indium orthovanadate-I, Ir dopant on a vanadium site (site 1 of 2), 1-in-4 replacement by HISS (remark: doubtful: the result may have an error that comes from the set-up or the analysis) -> max. atomic spin moment ms 0.873 Bohr magnetons
Mg2FeGa3 (space group Cmcm), (110) surface, 9.0 Å film by HSE06 hybrid DFT (remark: doubtful: the result may have an error that comes from the set-up or the analysis) -> max. atomic spin moment ms 2.923 Bohr magnetons
CuSiO3 (space group Pmma) by optB88-vdW (remark: not the ground state) -> max. atomic spin moment ms 0.640 Bohr magnetons
CuTa2O6 (copper(II) tantalate) (space group #71) by WC (remark: doubtful: the moment doesn't fit the electron count, so bands are partly filled on this k-mesh) -> max. atomic spin moment ms 0.549 Bohr magnetons
Sr2MnGe2O7 melilite by r2SCAN meta-GGA -> max. atomic spin moment ms 4.189 Bohr magnetons [experiment: ordered moment = 3.99 μB (for Mn, 2.5 K, neutron powder diffraction)]
CuC4N2H4Cl2, sheet by GGA-PBEsol -> max. atomic spin moment ms 0.531 Bohr magnetons
(100)-oriented FeHgO surface (space group #12), 4.3 Å slab by MGGAC -> max. atomic spin moment ms 3.486 Bohr magnetons
Ba3NiO4 (space group #167), Ti dopant on a Ni site, 1-in-4 replacement by BEEF-vdW (remark: doubtful: the run may have ended in a false, metastable or unconverged electronic or spin state) -> max. atomic spin moment ms 1.181 Bohr magnetons
Fe2P2O7 (iron(II) diphosphate) (space group #12), (010)-oriented surface, 12.0 Å slab by HLE16 -> max. atomic spin moment ms 3.696 Bohr magnetons
DyOCl (space group P4/nmm) by PBEsol+U -> max. atomic spin moment ms 4.907 Bohr magnetons [experiment: ordered moment = 10.1 μB (tetragonal PbFCl-type, for Dy, 3.5 K, powder neutron diffraction)]
Cs2MoCl4I2 (space group I4/mmm) by BEEF-vdW -> max. atomic spin moment ms 1.687 Bohr magnetons
NpI3 (neptunium(III) iodide) (space group #176), (0001)-oriented surface, 9.1 Å slab by r2SCAN meta-GGA (remark: not the ground state) -> max. atomic spin moment ms 3.901 Bohr magnetons
Sr2Cu2SSeF2 (space group #99), neutral Cu on the Se site, simulation box of 32 atoms by r2SCAN+D3(BJ) -> max. atomic spin moment ms 0.064 Bohr magnetons
Ba3MnGe2O8 (space group #164) by TASK -> max. atomic spin moment ms 4.630 Bohr magnetons
Mg2NiBr6 (space group C2/m) by TASK -> max. atomic spin moment ms 1.565 Bohr magnetons
Ti2Mo2S7Te (space group #156), Bi dopant on a Ti site (3-fold site), 1-in-8 replacement by HSE12s -> max. atomic spin moment ms 0.604 Bohr magnetons